r2SCAN predicts that ordered Hf0.5Ti0.5Cu2In (space group P4/mmm, #123) has a V/N of 15.5 Å³/atom. PBEsol gives BaAg2VS4 (space group I222) a V/N of 22.4 Å³/atom. vdW-DF3-opt1 gives HI2K (space group I4/mcm, #140) ((001)-plane biaxial strain: +3%) a V/N of 33.3 Å³/atom. PBEsol predicts that AlGaNSb (space group Pmn21, #31) has a V/N of 17.9 Å³/atom. MACE-MPA-0 (machine-learned potential) gives Rh3Ga (space group Pm-3m) a V/N of 14.3 Å³/atom. r2SCAN+D4 predicts that pyrite-type zinc peroxide ((110)-plane biaxial strain: +1%) has a V/N of 9.7 Å³/atom. HSE06 predicts that B20 cobalt monosilicide (uniaxial strain ε = -1.5% along [111]) has a V/N of 10.3 Å³/atom. HSE06 gives CoZr2 (space group I4/mcm, #140) a V/N of 18.3 Å³/atom. Experiment gives it a volume of 18.62 Å³/atom (diffraction). r2SCAN gives P3Rb (space group I4/mcm, #140) a V/N of 34.0 Å³/atom. PET-OMat-S (machine-learned potential) predicts that HgCd2Zn3Te6 (space group P3m1) has a V/N of 33.0 Å³/atom. PBEsol predicts that AsBeHSr (space group P3m1, #156) has a V/N of 15.8 Å³/atom. vdW-DF-cx gives Sr2TeI2 (space group P-3m1) a V/N of 41.2 Å³/atom.